| Crystal | Space group | Case | Functional | Remark | Result | lab value |
|---|---|---|---|---|---|---|
| TaSi2C3 | No. 156 | - | PET-MAD-S 1.6 (machine-learned potential) | - | shear modulus (Hill average) 127.6 GPa; Young's modulus (Hill average) 317.9 GPa; elastic constant C11 407.2 GPa; elastic constant C12 89.97 GPa; elastic constant C13 106.5 GPa; elastic constant C33 461.3 GPa | - |
| GaAlSb2 | No. 6 | - | HSE06@PBE | - | theoretical band gap 1.09 eV | - |
| LuNaSSe | I41md | +1.5% uniaxial strain along [110] | DFT (PBE) | - | volume 23.2 Å³/atom | - |
| Ti3Co2NiSi3 | No. 38 | under uniaxial strain of +1.5% in the [100] direction | DFT (PBE) | - | theoretical band gap 0.00 eV | - |
| NbMoPt6 | No. 187 | under uniaxial strain of +1% in the [0001] direction | rev-vdW-DF2 | - | density of states within about 0.2 eV of the Fermi level 0.600 states/eV per atom; energy relative to the unstrained cell 1.597 meV/atom; uniaxial stress, positive in tension 3.337 GPa | - |
| CdBr2 | - | sheet | DFT (PBEsol) | - | electron affinity 3.89 eV | - |
| Zn2SSe | No. 156 | (0001)-plane biaxial strain: -3.6%, cell clamped out of plane | DFT (r2SCAN) | - | mean electron effective mass 0.17 m_e | - |
| TaTeSe | - | isolated sheet, +2.4% in-plane uniaxial strain perpendicular to the shortest lattice vector | DFT (PBEsol) | - | theoretical band gap 0.00 eV | - |
| BaSrTi2O6 | Pm | at 6 GPa | PBE0 | - | theoretical smallest direct gap 4.531 eV | BaSrTi2O6 (alloy, Pm-3m): smallest direct gap = 3.96 eV (film, optical transmittance) |
| cubic SnHfO3 | - | - | DFT (PBE) | without LO-TO splitting | highest zone-center phonon frequency 552 cm-1 | - |
| SnGeSi4N8 | No. 6 | (001)-plane biaxial strain: +2.4% | DFT (PBE) | - | mean electron effective mass 0.37 m_e | - |
| diaboleite (H4Pb2CuO4Cl2) | - | (001)-plane biaxial strain: +2% | DFT (PBEsol) | - | volume 14.6 Å³/atom | unstrained H4Pb2CuO4Cl2 (P4mm): volume = 14.63 Å³/atom (diffraction) |
| WMo | Cmme | -1.6% biaxial strain in the (001) plane | EAM (force field) | - | volume 15.5 Å³/atom | - |
| InS | - | isolated sheet, -1.6% in-plane uniaxial strain perpendicular to the shortest lattice vector | PBEsol+D3(BJ) | - | ionization energy 6.28 eV | - |
| Zn4SeS3 | No. 215 | pressure: 15 GPa | DFT (PBEsol) | - | static dielectric constant 8.1 | - |
| MgLa2O4 | I4/mmm | +1.6% biaxial strain in the (001) plane | DFT (r2SCAN) | - | energy relative to the unstrained cell 4.904 meV/atom; mean in-plane stress, positive in tension 3.730 GPa | - |